According to r²SCAN+D4, the silver zirconium selenide AgZr2Se4 (No. 164) has a calculated E_gap of 0.0 eV.
At the PBE level, the Ir-Ga compound IrGa3 (No. 223) shows a calculated E_gap of 0.0 eV.
In the lab, ZnCN2 (I-42d) shows a band gap of 4.32 eV (indirect gap). According to r²SCAN+D4, zinc cyanamide (No. 119) has a calculated E_gap of 3.3 eV.
According to r2SCAN, CrB2O6 (No. 121) has a calculated E_gap of 1.4 eV.
According to HSE06 with spin-orbit coupling, Ra2AcNbO6 (C2/m) has a calculated E_gap of 4.4 eV.
Experimentally, AlP (phase not stated) has a band gap of 2.45 eV (approximate). At the r2SCAN level, 2H-aluminium phosphide shows a calculated E_gap of 2.3 eV.
Experimentally, PtSb2 (pyrite, Pa-3) has a band gap of 0.1 eV (indirect, optical absorption). At the r2SCAN level, platinum diantimonide (No. 58) shows a calculated E_gap of 0.0 eV.
In experiments on Lu2Si2O7 (C2/m), the optical gap is 7.15 eV (10 K, exciton peak in synchrotron VUV luminescence excitation). According to DD-r²SCANH with spin-orbit coupling, thortveitite-type lutetium pyrosilicate has a calculated E_gap of 8.3 eV.
At the r²SCAN+rVV10 level, U2O3Cl4 (No. 12) shows a calculated E_gap of 0.5 eV.
According to r2SCAN, the potassium barium gadolinium oxide KBa2GdO4 (No. 121) has a calculated E_gap of 3.4 eV.
Experiment gives YFeO3 (Pnma) a band gap of 2.58 eV. At the r2SCAN level, orthorhombic YFeO3 (Pnma) shows a calculated E_gap of 1.7 eV.
According to HSE06, the lithium beryllium nitride LiBeN (No. 62) has a calculated E_gap of 2.9 eV.
At the r²SCANh level, the indium aluminum rhodium sulfide In2AlRhS6 (No. 146) shows a calculated E_gap of 2.0 eV.
At the r²SCAN+rVV10 level, the potassium aluminum telluride K3AlTe3 (No. 14) shows a calculated E_gap of 2.6 eV.
At the HSE06 level, the calcium aluminum thorium oxide CaAl2ThO6 (No. 31) shows a calculated E_gap of 7.0 eV.
According to r2SCAN, the Re-Mn-Ir compound ReMn6Ir6 (No. 107) has a calculated E_gap of 0.0 eV.